* HfZrGe2O8 (space group C2/m): DFT (PBEsol) static εr 22.3
* rhombohedral vanadium sulfide (VS2) (space group R3m), under 0.5 GPa pressure: rev-vdW-DF2 V/N 16.6 Å3/atom
* MgTaCo4Ga2 (space group P4/mmm), +2.25% uniaxial strain along [110]: r2SCAN meta-GGA mean transverse strain ε_trans -0.815 %
* GeC (space group P63/mmc), -1.2% uniaxial strain along [0001]: r²SCAN+rVV10 lowest zone-center optical phonon frequency (negative if imaginary) 49.84 cm⁻¹
* orthorhombic N (space group Cmcm), under 1.5 GPa pressure: r²SCAN+D3(BJ) calculated minimum direct band gap 7.244 eV [experiment: N2 (Pa-3): optical gap 8.5 eV (film, 6 K, VUV absorption)]
* cubic Ca-In compound CaIn3 (space group Pm-3m), at the lattice parameters of CaPb3: r2SCAN meta-GGA bulk modulus K 21 GPa
* AlGaIn6N6As2 (space group Cm): SG4 (remark: doubtful: it includes the strain energy of another functional's geometry) formation energy per atom -0.01 eV/atom
* hexagonal zirconium platinum silicide (ZrPtSi) (space group P6_3mc): PET-OMat-S (machine-learned potential) formation energy per atom -1.05 eV/atom
* monoclinic SnHg5Se3TeS2 (space group Cm): r2SCAN meta-GGA DOS within ~0.4 eV of EF 0.235 states/eV per atom
* rhombohedral palladium sulfide (Pd6S) (space group R-3m): r2SCAN meta-GGA DOS within ~0.2 eV of EF 0.841 states/eV per atom
* Ir3PtNi2 (space group P3m1): MS-PBEl magnetic moment 0.36 μB/atom
* rhombohedral Au-Sn compound Au3Sn4 (space group R-3m): DFT (PBEsol) formation energy per atom -0.13 eV/atom
* monoclinic cesium potassium gold carbide (CsK2Au3C6) (space group C2/m): optB88-vdW (remark: doubtful: it includes the strain energy of another functional's geometry) formation energy per atom 0.09 eV/atom
* cubic hafnium gallium selenide (Hf4GaSe8) (space group F-43m), at the lattice parameters of Hf4GaS8: r2SCAN meta-GGA calculated Eg 0.00 eV
* triclinic ScAl3P4S12Se4 (space group P1): DFT (PBEsol) effective mass of electrons 0.77 m0
* orthorhombic HfSiCSn (space group Pmm2): MACE-MPA-0 (machine-learned potential) lowest zone-center optical phonon frequency (negative if imaginary) -102.4 cm⁻¹